Calculated properties

GaNiY<sub>2</sub> in P4/mmm by PBEsol => electronic DOS in a window of about ±0.2 eV centered on the Fermi energy 0.576 states/eV per atom, isotropic shear modulus μ (Hill approximation) 36.49 GPa, VRH-averaged elastic modulus E 95.10 GPa, elastic constant C<sub>11</sub> 129.7 GPa, elastic constant C<sub>12</sub> 52.55 GPa, elastic constant C<sub>13</sub> 62.92 GPa
Ge<sub>2</sub>Sn in P-3m1, +0.5% biaxial strain in the (0001) plane by PBEsol => electronic DOS in a window of about ±0.2 eV centered on the Fermi energy 0.063 states/eV per atom, E(ε) − E(0) 0.526 meV/atom, average in-plane stress (tensile positive) 0.615 GPa
face-centered cubic iridium, -2.25% uniaxial strain along [111] by LDA => electronic DOS in a window of about ±0.2 eV centered on the Fermi energy 0.895 states/eV per atom, average electron speed at the Fermi level 8.016 10⁵ m/s, Drude plasma energy ħω_p averaged over directions 10.92 eV, intraband plasma frequency ω<sub>p</sub> (E ∥ ab) 10.93 eV, intraband plasma frequency ω<sub>p</sub> (E ∥ c) 10.88 eV, ⟨ρλ⟩ (orientational average) 3.639 10⁻¹⁶ Ω m² [measured: Ir (Fm-3m): product of resistivity and mean free path = 3.8 10⁻¹⁶ Ω m² (film, 295 K, by Fuchs' model, Fuchs-Sondheimer fit of resistivity against thickness)]
Nb<sub>3</sub>Ni<sub>2</sub>Ta in Amm2 by BEEF-vdW => electronic DOS in a window of about ±0.2 eV centered on the Fermi energy 0.855 states/eV per atom
Al<sub>3</sub>Rh<sub>4</sub>Ti in I4/mmm by PBEsol => electronic DOS in a window of about ±0.2 eV centered on the Fermi energy 0.621 states/eV per atom
Ni<sub>2</sub>PdPt in P4/mmm, on the lattice of FePtNi2 by LDA => electronic DOS in a window of about ±0.2 eV centered on the Fermi energy 1.837 states/eV per atom, average electron speed at the Fermi level 2.501 10⁵ m/s, spin polarization around the Fermi energy -20.71 %, maximum local spin moment 0.316 μB
ZnTaPt2 in Pmm2 by HSE06 => electronic DOS in a window of about ±0.2 eV centered on the Fermi energy 0.449 states/eV per atom, average electron speed at the Fermi level 5.432 10⁵ m/s
BNbNi in P-62m by r2SCAN (remark: doubtful: the average over energy may be far from the value at the Fermi level itself, and can even change the other way) => electronic DOS in a window of about ±0.2 eV centered on the Fermi energy 0.410 states/eV per atom
AuTiZr in Imma, on the lattice of ZrTiIr by LDA => electronic DOS in a window of about ±0.2 eV centered on the Fermi energy 1.368 states/eV per atom
Al<sub>3</sub>Ru<sub>4</sub>Si in Pmmm by HSE06 => electronic DOS in a window of about ±0.2 eV centered on the Fermi energy 0.482 states/eV per atom, isotropic shear modulus μ (Hill approximation) 133.5 GPa, VRH-averaged elastic modulus E 338.2 GPa, polycrystalline Poisson's ratio ν (Hill average) 0.267, longitudinal acoustic velocity (polycrystalline average) 7.112 km s⁻¹, v<sub>t</sub> (polycrystal) 4.010 km s⁻¹
HfNiAl5 in P4/mmm by r2SCAN => electronic DOS in a window of about ±0.2 eV centered on the Fermi energy 0.316 states/eV per atom
CIn<sub>2</sub>Sc<sub>4</sub> in I4/mmm, on the lattice of Sc4In2O by SOGGA => electronic DOS in a window of about ±0.2 eV centered on the Fermi energy 1.046 states/eV per atom
CuMg<sub>3</sub>Zn<sub>2</sub> in Amm2 by r2SCAN => electronic DOS in a window of about ±0.2 eV centered on the Fermi energy 0.291 states/eV per atom
Fe<sub>2</sub>MnNi in I4/mmm, +2% biaxial strain in the (001) plane by PBEsol (remark: doubtful) => electronic DOS in a window of about ±0.2 eV centered on the Fermi energy 1.030 states/eV per atom, average electron speed at the Fermi level 2.345 10⁵ m/s, spin polarization around the Fermi energy -35.08 %, maximum local spin moment 2.274 μB, E(ε) − E(0) 9.235 meV/atom, average in-plane stress (tensile positive) 6.522 GPa
YMnPb in P63/mmc by HSE06 => electronic DOS in a window of about ±0.2 eV centered on the Fermi energy 0.540 states/eV per atom, spin polarization around the Fermi energy -40.55 %, isotropic shear modulus μ (Hill approximation) 39.49 GPa, VRH-averaged elastic modulus E 96.74 GPa, elastic constant C<sub>11</sub> 109.2 GPa, elastic constant C<sub>12</sub> 39.29 GPa
Fe<sub>2</sub>MgPSi in I4mm by PBEsol => electronic DOS in a window of about ±0.2 eV centered on the Fermi energy 0.747 states/eV per atom, isotropic shear modulus μ (Hill approximation) 63.96 GPa, VRH-averaged elastic modulus E 169.2 GPa, elastic constant C<sub>11</sub> 263.6 GPa, elastic constant C<sub>12</sub> 117.8 GPa, elastic constant C<sub>13</sub> 102.4 GPa
Rh2PtIn in P4/mmm by LDA => electronic DOS in a window of about ±0.2 eV centered on the Fermi energy 0.851 states/eV per atom, average electron speed at the Fermi level 3.948 10⁵ m/s
InIrZnZr in F-43m, +2% uniaxial strain along [110], other dimensions held by WC => electronic DOS in a window of about ±0.2 eV centered on the Fermi energy 0.263 states/eV per atom, average electron speed at the Fermi level 2.778 10⁵ m/s
Hf6NiGe2 in P-62m by HSE06 => electronic DOS in a window of about ±0.2 eV centered on the Fermi energy 0.566 states/eV per atom
ScMg3 in P63/mmc by r²SCAN+rVV10 => electronic DOS in a window of about ±0.2 eV centered on the Fermi energy 0.862 states/eV per atom
orthorhombic nickel germanide in Pnma, +3% uniaxial strain along [010], other dimensions held by PBEsol => electronic DOS in a window of about ±0.2 eV centered on the Fermi energy 0.316 states/eV per atom, tension-positive uniaxial stress 5.897 GPa
B<sub>2</sub>Nb<sub>4</sub>SnTe in P-6m2, +2.4% uniaxial strain along [11-20] by HSE06 => electronic DOS in a window of about ±0.2 eV centered on the Fermi energy 0.331 states/eV per atom, E(ε) − E(0) 5.834 meV/atom, tension-positive uniaxial stress 4.535 GPa
Al<sub>7</sub>Nb in P2/m by r2SCAN (remark: doubtful) => electronic DOS in a window of about ±0.2 eV centered on the Fermi energy 0.468 states/eV per atom
P<sub>2</sub>ScY<sub>2</sub>Zr in Immm by LDA => electronic DOS in a window of about ±0.2 eV centered on the Fermi energy 1.034 states/eV per atom
AgCu4Al3 in P3m1 by AM05 => electronic DOS in a window of about ±0.2 eV centered on the Fermi energy 0.309 states/eV per atom
AgGaIrTi in F-43m, on the lattice of TiIrCuGa by WC => electronic DOS in a window of about ±0.2 eV centered on the Fermi energy 0.804 states/eV per atom, average electron speed at the Fermi level 2.943 10⁵ m/s
Al4N3Sb in P3m1, at 3 GPa by PBEsol => electronic DOS in a window of about ±0.2 eV centered on the Fermi energy 0.158 states/eV per atom
BaPtInSn2 in Imm2 by PBEsol => electronic DOS in a window of about ±0.2 eV centered on the Fermi energy 0.402 states/eV per atom
AlAu<sub>3</sub>Zn<sub>2</sub> in Cmmm, at 5 GPa by TASK => electronic DOS in a window of about ±0.2 eV centered on the Fermi energy 0.205 states/eV per atom
SrSi2 in P63/mmc by r2SCAN => electronic DOS in a window of about ±0.2 eV centered on the Fermi energy 0.253 states/eV per atom, Drude plasma energy ħω_p averaged over directions 4.173 eV, intraband plasma frequency ω<sub>p</sub> (E ∥ ab) 4.349 eV, ⟨ρλ⟩ (orientational average) 22.50 10⁻¹⁶ Ω m², resistivity–mean free path product in the basal plane 21.09 10⁻¹⁶ Ω m², (ρλ)_c 25.95 10⁻¹⁶ Ω m²
HfCuGa5 in P4/mmm by PBEsol => electronic DOS in a window of about ±0.2 eV centered on the Fermi energy 0.338 states/eV per atom
Al<sub>2</sub>TaW<sub>5</sub> in P-4m2 by r2SCAN => electronic DOS in a window of about ±0.2 eV centered on the Fermi energy 0.299 states/eV per atom